Calculated properties

- bismuth chromite (BiCrO<sub>3</sub>) (space group C2/c): DFT-HSE06 maximum absolute site-projected moment within Cr spheres 2.45 μB [experimental value: ordered moment = 2.55 μB (monoclinic distorted perovskite, powder, for Cr, neutron diffraction)]
- BaLa2Mn2O7 (space group I4/mmm): DFT-HSE06 maximum absolute site-projected moment within Mn spheres 3.50 μB
- NiFe2Ti3(PO4)6 (space group P1): DFT-HSE06 maximum absolute site-projected moment within Fe spheres 3.57 μB, maximum absolute site-projected moment within Ni spheres 1.74 μB
- IrIn<sub>2</sub>MgO<sub>6</sub> (space group R3): DFT-HSE06 maximum absolute site-projected moment within Ir spheres 0.53 μB
- Mg4FeO5 (space group P-1): DFT-HSE06 maximum absolute site-projected moment within Fe spheres 3.46 μB
- YMo2F11 (space group Ibam): DFT-HSE06 maximum absolute site-projected moment within Mo spheres 1.14 μB
- strontium chromite (SrCrO<sub>3</sub>) (space group P2<sub>1</sub>/m): DFT-HSE06 maximum absolute site-projected moment within Cr spheres 1.64 μB [experimental value: SrCrO3 (tetragonal perovskite, P4/mmm): ordered moment = 0.8 μB (for Cr, minority tetragonal phase)]
- Mo<sub>2</sub>FeKO<sub>8</sub> (space group C2/c): DFT-HSE06 maximum absolute site-projected moment within Fe spheres 4.08 μB